* monoclinic Ga₂SbTe₃Se (space group Cm, #8): PBEsol mean density of states in a window of roughly ±0.4 eV centred on EF 0.420 states/eV per atom, maximum phonon frequency at Γ (simulation cell) 241.0 1/cm
* pyrochlore V₂Lu₂O₇, uniaxial ε_[110] = +2.4%, ε⊥ = 0: r2SCAN mean density of states in a window of roughly ±0.4 eV centred on EF 0.214 states/eV per atom, spin polarization near the Fermi level 99.98 %, largest atomic spin magnetic moment 0.895 μ_B, total energy per atom referenced to zero strain 6.364 meV/atom, σ (uniaxial, tension positive) 7.472 GPa; vs measured: unstrained V2Lu2O7 (Fd-3m): ordered moment 0.97 μB (powder, for V, 5 K, SQUID saturation moment per V)
* monoclinic HgCd₃Sb₄AsP₃ (space group Cm, #8): PBEsol mean density of states in a window of roughly ±0.4 eV centred on EF 0.372 states/eV per atom, VRH shear modulus G 16.30 GPa, Hill Young's modulus EH 43.60 GPa, maximum phonon frequency at Γ (simulation cell) 249.2 1/cm, ΔE_mix vs. R3m Cd₃HgSb₄As₄ and R3m Cd₃HgSb₄P₄ 2.837 meV/atom, Poisson's ratio (Hill) 0.338
* monoclinic FeRe₃B₄ (space group Pm, #6): AM05 mean density of states in a window of roughly ±0.4 eV centred on EF 0.590 states/eV per atom, spin polarization near the Fermi level -20.31 %, largest atomic spin magnetic moment 1.861 μ_B
* L10 MnIr (space group P4/mmm, #123): rSCAN mean density of states in a window of roughly ±0.4 eV centred on EF 1.112 states/eV per atom, largest atomic spin magnetic moment 3.404 μ_B
* Hf2TiCoV4Ge4 (space group Amm2), at 15 GPa: PBEsol mean density of states in a window of roughly ±0.4 eV centred on EF 0.702 states/eV per atom
* tetragonal GaAg₃Ba (space group I4mm, #107): OFR2 mean density of states in a window of roughly ±0.4 eV centred on EF 0.475 states/eV per atom
* TiNb3Co4Ni2Al2 (space group Cm): LDA mean density of states in a window of roughly ±0.4 eV centred on EF 0.927 states/eV per atom
* trigonal Sb₅AsP₆ (space group P31m, #157): r²SCAN+D3(BJ) mean density of states in a window of roughly ±0.4 eV centred on EF 0.146 states/eV per atom, maximum phonon frequency at Γ (simulation cell) 373.1 1/cm, ΔE_mix vs. P3̄m1 AsP and P3̄m1 SbP 6.339 meV/atom
* hexagonal Al₂Ag₃Sr (space group P6/mmm, #191): r²SCAN+SOC (remark: doubtful) mean density of states in a window of roughly ±0.4 eV centred on EF 0.411 states/eV per atom
* rhombohedral IrMnBr₆ (space group R3̄, #148): MS1 mean density of states in a window of roughly ±0.4 eV centred on EF 0.672 states/eV per atom, largest atomic spin magnetic moment 4.385 μ_B
* orthorhombic Ni₂SeO (space group Fmmm, #69): TM mean density of states in a window of roughly ±0.4 eV centred on EF 0.747 states/eV per atom
* orthorhombic Co₂YSiAs (space group Fmm2, #42): r²SCAN+rVV10 mean density of states in a window of roughly ±0.4 eV centred on EF 0.489 states/eV per atom, spin polarization near the Fermi level 8.65 %, largest atomic spin magnetic moment 0.786 μ_B
* trigonal Al₈CuTiW₂ (space group P312, #149): r²SCAN+rVV10 mean density of states in a window of roughly ±0.4 eV centred on EF 0.510 states/eV per atom
* Sb2AsSe (space group C2/m): HSE06 (remark: doubtful: the cells may differ in a second way, such as a distortion that only some of them made, so their differences needn't come from the stated change) mean density of states in a window of roughly ±0.4 eV centred on EF 0.436 states/eV per atom
* monoclinic BiSc₆As₂Se₃ (space group C2/m, #12): HSE06 mean density of states in a window of roughly ±0.4 eV centred on EF 0.357 states/eV per atom, VRH shear modulus G 54.18 GPa, Hill Young's modulus EH 134.3 GPa, Poisson's ratio (Hill) 0.240, longitudinal sound velocity vl (polycrystalline) 5.308 km s⁻¹, vt (polycrystal) 3.106 km s⁻¹
* Ca4TeSBr2 (space group P2/m): HSE06 mean density of states in a window of roughly ±0.4 eV centred on EF 0.432 states/eV per atom, VRH shear modulus G 18.59 GPa, Hill Young's modulus EH 46.49 GPa, maximum phonon frequency at Γ (simulation cell) 251.6 1/cm, Poisson's ratio (Hill) 0.250, longitudinal sound velocity vl (polycrystalline) 3.941 km s⁻¹
* monoclinic Zn₄Au₄Ca₂SrBa (space group C2/m, #12): r2SCAN mean density of states in a window of roughly ±0.4 eV centred on EF 0.545 states/eV per atom, VRH shear modulus G 13.84 GPa, Hill Young's modulus EH 38.17 GPa, maximum phonon frequency at Γ (simulation cell) 192.4 1/cm, ΔE_mix vs. P3̄m1 BaCaAu₂Zn₂ and P3̄m1 SrCaAu₂Zn₂ 2.960 meV/atom, Poisson's ratio (Hill) 0.380
* tetragonal Ta₄Ti₄Se₃S (space group I4mm, #107): r2SCAN mean density of states in a window of roughly ±0.4 eV centred on EF 0.534 states/eV per atom
* orthorhombic AlCu (space group Pmma, #51): revTPSS mean density of states in a window of roughly ±0.4 eV centred on EF 0.220 states/eV per atom
* orthorhombic Rh₂BaGeAs (space group Fmm2, #42): HISS mean density of states in a window of roughly ±0.4 eV centred on EF 0.316 states/eV per atom
* CuAu-I-type MnPt, +0.75% biaxial strain parallel to (110): SCAN mean density of states in a window of roughly ±0.4 eV centred on EF 0.347 states/eV per atom, largest atomic spin magnetic moment 4.032 μ_B; vs measured: unstrained MnPt (tetragonal, P4/mmm): ordered moment 4.3 μB (for Mn, 290 K)
* tetragonal W₃TaHf₄Si₄ (space group I4̄2m, #121): optB88-vdW mean density of states in a window of roughly ±0.4 eV centred on EF 0.469 states/eV per atom
* orthorhombic Ir₂VTaO₈ (space group Immm, #71), +1% equibiaxial strain in (001), other strain components zero: optB88-vdW mean density of states in a window of roughly ±0.4 eV centred on EF 0.405 states/eV per atom, spin polarization near the Fermi level 29.64 %, largest atomic spin magnetic moment 1.119 μ_B
* monoclinic Ga₂ZnHf (space group C2/m, #12): HSE06 mean density of states in a window of roughly ±0.4 eV centred on EF 0.230 states/eV per atom
* monoclinic Ga₂InY₃La₃Ge₃ (space group C2, #5): r2SCAN mean density of states in a window of roughly ±0.4 eV centred on EF 0.674 states/eV per atom
* LuScB4 (space group Pmmm): PBEsol mean density of states in a window of roughly ±0.4 eV centred on EF 0.292 states/eV per atom, ΔE_mix vs. P6/mmm ScB₂ and P6/mmm LuB₂ 7.757 meV/atom
* MoH (space group P63/mmc): r²SCAN-L mean density of states in a window of roughly ±0.4 eV centred on EF 0.497 states/eV per atom
* trigonal TiTa₄VC₆ (space group P3̄m1, #164): MS-PBEl mean density of states in a window of roughly ±0.4 eV centred on EF 0.344 states/eV per atom
* Cd3PbSe4 (space group Pm-3m): PBEsol mean density of states in a window of roughly ±0.4 eV centred on EF 0.150 states/eV per atom, VRH shear modulus G 28.58 GPa, Hill Young's modulus EH 74.84 GPa, maximum phonon frequency at Γ (simulation cell) 150.6 1/cm, Poisson's ratio (Hill) 0.309, longitudinal sound velocity vl (polycrystalline) 3.716 km s⁻¹
* L10 CuPd (space group P4/mmm, #123): rMS-RPBEl (remark: doubtful) mean density of states in a window of roughly ±0.4 eV centred on EF 1.116 states/eV per atom
* tetragonal Ge₁₃C (space group I4̄m2, #119): PBEsol mean density of states in a window of roughly ±0.4 eV centred on EF 0.107 states/eV per atom, VRH shear modulus G 47.22 GPa, Hill Young's modulus EH 116.9 GPa, c11 137.4 GPa, c12 36.75 GPa, c13 50.14 GPa